Calculations on I at the S position (5-fold site) in CrV2S4 in No. 2 (1 in 16) with mBEEF (remark: doubtful) yield a density of states within about 0.4 eV of the Fermi level of 0.279 states/eV per atom, a spin polarisation near the Fermi level of 13.30 %, a net spin moment of the cell of 0.430 μB and a largest spin moment on one atom of 2.852 μB. With GLLB-SC, we obtain for MoTe2 in No. 187 a calculated band gap of 1.32 eV. Experiment gives MoTe2 (phase not stated) a band gap of 1.0 eV (bulk). With PET-OMAD-S (machine-learned potential), we obtain for Ta5W4Cu in No. 123 a shear modulus (Hill average) of 64.66 GPa, a Young's modulus (Hill average) of 176.6 GPa, an elastic constant C11 of 301.2 GPa, an elastic constant C12 of 189.1 GPa, an elastic constant C13 of 170.7 GPa and an elastic constant C33 of 302.8 GPa. Calculations on a neutral native K interstitial in KInW2O8 in No. 164 (36-atom cell, from the pure elements) with DFT (r2SCAN) yield a defect formation energy of -0.12 eV. With r²SCAN+rVV10, we obtain for Cd at the In position in pyrochlore-type In2Si2O7 (1 in 8) a substitution energy of 2.70 eV. With DFT (PBEsol), we obtain for CaBi2O6 in No. 162 a volume of 14.7 Å³ per atom. Calculations on NbW8 in No. 139 with PET-OMat-S (machine-learned potential) yield an elastic constant C44 of 113.8 GPa, a Poisson's ratio (Hill average) of 0.305, a longitudinal speed of sound in a polycrystal of 5.029 km/s, a transverse speed of sound in a polycrystal of 2.666 km/s and an elastic Debye temperature of 349.3 K. Calculations on Cd at the In position (12-fold site) in CoIn4 in No. 166 (1 in 28) with r²SCAN+rVV10 yield a density of states within about 0.4 eV of the Fermi level of 0.419 states/eV per atom. Calculations on an AlBiS2(11-20) slab in No. 166 (5.2 Å film) with rev-vdW-DF2 (remark: doubtful: it includes the strain energy of another functional's geometry) yield a surface energy of 0.64 J/m². With DFT (r2SCAN), we obtain for Fe2Ga in P21/m a lattice constant a of 3.131 Å, a lattice constant b of 4.030 Å, a lattice constant c of 6.143 Å, a density of 8.038 g/cm³, a mean distance to the nearest neighbour of 2.507 Å and a mean distance from Fe to its 10 nearest neighbours of 2.564 Å. Calculations on a nanosheet of Janus SnSSe (3 layers) with HSE06@PBE yield a calculated band gap of 1.28 eV. As measured, SnSSe (alloy, P-3m1) has a band gap of 1.59 eV (nanostructure, diffuse reflectance). Calculations on an Y2CF2(11-20) slab in No. 164 (7.3 Å film) with HSE03+SOC (remark: doubtful: it includes the strain energy of another functional's geometry) yield a surface energy of 1.46 J/m². Calculations on a neutral N vacancy in Mn6N in No. 12 (28-atom cell, Mn-rich) with DFT (r2SCAN) (remark: doubtful: the cells may be in different spin or electronic states, so their differences needn't come from the stated change) yield a defect formation energy of 2.88 eV. With SCAN+rVV10, we obtain for a SrIr2Si2(1 0 0) slab in No. 129 (4.1 Å film) (remark: doubtful) a density of states within about 0.2 eV of the Fermi level of 0.346 states/eV per atom. With optB86b-vdW, we obtain for a neutral Sr vacancy in SrCaIr2Si2 in No. 99 (24-atom cell) a density of states within about 0.4 eV of the Fermi level of 0.488 states/eV per atom. Calculations on Ca2NiSi3 in No. 189 with DFT (PBEsol) yield a density of states within about 0.4 eV of the Fermi level of 0.378 states/eV per atom.